Calculated properties

| formula | space group | lab value | functional | remark | formation energy [eV per atom] |
|---|---|---|---|---|---|
| C-type yttrium(III) oxide | - | formation enthalpy -1905 kJ/mol (C-type) | PBEsol | - | -3.7 |
| zinc selenite (ZnSeO$_{3}$) | #61 | ZnSeO3 (phase not stated): formation enthalpy -155.9 kcal/mol, or -1.352 eV/atom (298 K) | MACE-MPA-0 (a learned potential that was trained on PBE), at its own relaxed structure and not DFT's | - | -1.0 |
| orthorhombic Ag$_{8}$SiS$_{6}$ | - | - | r2SCAN | it relaxed far from the starting structure | -0.3 |
| NaSc(SeO3)2 | Pnma | - | r2SCAN+rVV10 | - | -1.9 |
| YbAgGe | #189 | - | r2SCAN+rVV10, corrected for spin-orbit coupling | - | -0.6 |
| ε-FeSi | P213 | formation enthalpy -80.4 kJ/mol (298 K) | LDA | - | -0.6 |
| perovskite potassium trifluorozincate | - | - | PBE+D3 | - | -2.6 |
| α-Li2IrO3 | C2/m | - | r2SCAN+rVV10, corrected for spin-orbit coupling | - | -1.6 |
| Ca2Ta2O7 | C2 | - | PBE0 | - | -3.2 |
| α-sodium metathioantimonite | - | - | LDA | - | -0.7 |
| Pb$_{2}$(VO)$_{3}$(SeO$_{3}$)$_{5}$ | #62 | - | r2SCAN | - | -1.5 |
| AlB2-type titanium diboride | #191 | formation enthalpy -323.84 kJ/mol (AlB2 type, 298 K) | AM05 | - | -1.1 |
| senarmontite (diantimony trioxide) | - | formation enthalpy -344.3 kcal/mol for Sb4O6 (senarmontite, 298 K) | RPBE | it relaxed far from the starting structure | -1.2 |
| ZrGeTe$_{4}$ | #36 | - | B3LYP | it relaxed far from the starting structure | -0.6 |
| Cd4P2I3 | Pbca | - | optB88-vdW | - | -0.4 |
| Li2MoO4 | R-3 | formation enthalpy -1520 kJ/mol, or -2.251 eV/atom (298.15 K, National Bureau of Standards evaluation of thermochemical measurements) | optB86b-vdW | - | -2.3 |